compound & symmetry & system & theory & remark & result & measured \\
\hline
NaZn$_{2}$GaO$_{4}$ & I$\bar{4}$2m & biaxial ε$_{∥}$ = +1%, (110) plane & PBEsol & - & lowest optical phonon at the zone centre (negative if imaginary) 138.2 cm⁻¹; mean electronic relative permittivity 4.057; long-wavelength refractive index (mean over directions) 2.014 & - \\
MnS & I$\bar{4}$m2 & - & v2-sregTM & - & largest spin moment on one atom 3.992 μB & MnS (α, Fm-3m): ordered moment = 5 μB (for Mn, 4.2 K) \\
ScMn2Si2 & I4/mmm & on the lattice of DyMn2Si2 & HSE06 & - & net magnetic moment 1.57 μB per atom & - \\
Hf$_{2}$S & P6$_{3}$/mmc & uniaxial ε_[11$\bar{2}$0] = +2.4%, ε$_{⊥}$ = 0 & optPBE-vdW & - & calculated band gap 0.00 eV & - \\
Ca$_{2}$ThS$_{4}$ & Cmmm & uniaxial ε_[001] = -4.5%, ε$_{⊥}$ = 0 & HSE06 & - & calculated smallest direct gap 3.414 eV & - \\
zinc-blende BeSe & F-43m & - & SOGGA11 & - & volume 17.1 Å³ per atom & - \\
SrSnSe$_{2}$ & R$\bar{3}$m & - & r2SCAN0 & - & calculated band gap 2.38 eV & - \\
Ta$_{2}$WTi$_{3}$ & Amm2 & - & HSE06 & - & calculated band gap 0.00 eV & - \\
cubic Hf3N4 & I-43d & - & DD-RSH-CAM & - & calculated band gap 1.87 eV & band gap = 2.05 eV (soft X-ray absorption and emission spectroscopy) \\
Ag$_{5}$SnSb & P4/mmm & - & PET-OMat-S (machine-learned potential) & doubtful: it relaxed to a cell whose proportions differ from the given one's by over 8% & volume 21.4 Å³ per atom & - \\
Sr$_{2}$OI$_{2}$ & Ibam & - & DSH & - & calculated band gap 5.61 eV & - \\
Gd3Rb2TlS6 & C2/m & - & B1WC & - & largest spin moment on one atom 6.847 μB & - \\
MgHgS$_{2}$ & R$\bar{3}$m & 6 GPa & QSGW & - & calculated band gap 2.84 eV & - \\
InB$_{2}$As$_{3}$ & Imm2 & fixed GaB$_{2}$As$_{3}$ cell & PBEsol & - & density of states within about 0.2 eV of the Fermi level 0.051 states/eV per atom & - \\
Ag2Se & P212121 & - & r2SCAN & - & lattice constant a 4.449 Å; lattice constant b 7.067 Å; lattice constant c 7.674 Å; density 8.112 g/cm³; mean distance to the nearest neighbour 2.657 Å & a = 4.35, b = 7.075, c = 7.769 Å (powder X-ray diffraction, on the paper's own axes), density = 8 g/cm³ \\
Mo$_{2}$O$_{2}$IBr$_{3}$ & P1 & - & HSE06 & doubtful: it includes the strain energy of another functional's geometry & formation energy -1.05 eV per atom & - \\
MoWIrNi & Fmmm & - & PBEsol & - & density of states within about 0.4 eV of the Fermi level 0.725 states/eV per atom; shear modulus (Hill average) 144.2 GPa; Young's modulus (Hill average) 374.6 GPa; highest zone-centre vibration of the computed cell 248.5 cm⁻¹; energy of mixing from Mo2IrNi and W2IrNi in the Pmmm structure -3.273 meV/atom; Poisson's ratio (Hill average) 0.299 & - \\
BaMgAl$_{3}$ & I$\bar{4}$m2 & +2% uniaxial deformation along [100] & SevenNet-l3i5 (machine-learned potential) & - & volume 25.4 Å³ per atom & - \\
Hf$_{3}$GeC & Cmcm & - & optB88-vdW & - & calculated band gap 0.00 eV & - \\
Mo$_{3}$S$_{2}$Se$_{3}$Te & Cm & - & rVV10 & - & calculated smallest direct gap 1.087 eV & - \\
ScAg$_{5}$ & P4/mmm & - & SCAN & doubtful: it includes the strain energy of another functional's geometry & formation energy -0.13 eV per atom & - \\
Nb4N5 & I4/m & -0.8% biaxial strain in the (001) plane & HSE06 & - & volume 10.9 Å³ per atom & unstrained Nb4N5 (I4/m): volume = 11.28 Å³/atom (diffraction) \\
YCoIn$_{2}$ & Cmcm & - & PET-OMat-S (machine-learned potential) & - & bulk modulus 78 GPa & - \\
AgHS & Aem2 & biaxial ε$_{∥}$ = -0.75%, (100) plane & LC-ωPBE & - & calculated band gap 7.96 eV & - \\
LaSbAs$_{2}$O$_{8}$ & I$\bar{4}$ & - & PBEsol & - & formation energy -1.83 eV per atom & - \\
MnPb & P2$_{1}$3 & - & HSE06 & - & lowest optical phonon at the zone centre (negative if imaginary) 23.33 cm⁻¹ & - \\
Si$_{2}$GeS$_{6}$ & Fdd2 & - & PBEsol & - & highest zone-centre vibration of the computed cell 593.0 cm⁻¹; energy of mixing from GeS2 and SiS2 in the Fdd2 structure -5.225 meV/atom & - \\
GaAlBP$_{3}$ & P3m1 & biaxial ε$_{∥}$ = +1.5%, (0001) plane & PBEsol & - & volume 17.7 Å³ per atom & - \\
Ba$_{3}$SrO$_{8}$ & Immm & - & r2SCAN & - & calculated band gap 2.88 eV & - \\
AgInSeTe & Cc & - & r2SCAN & - & formation energy -0.45 eV per atom & - \\
LiScAlBiO$_{6}$ & R3 & +3% uniaxial deformation along [1$\bar{1}$00] & r2SCAN & - & lowest optical phonon at the zone centre (negative if imaginary) 169.5 cm⁻¹; mean electronic relative permittivity 4.634; long-wavelength refractive index (mean over directions) 2.153 & - \\
MgBe$_{2}$F$_{6}$ & P$\bar{3}$1m & - & PET-MAD-S 1.6+D3(BJ) (machine-learned potential) & - & elastic constant C44 77.53 GPa; Poisson's ratio (Hill average) 0.268; longitudinal speed of sound in a polycrystal 8.161 km/s; transverse speed of sound in a polycrystal 4.597 km/s; elastic Debye temperature 751.1 K & - \\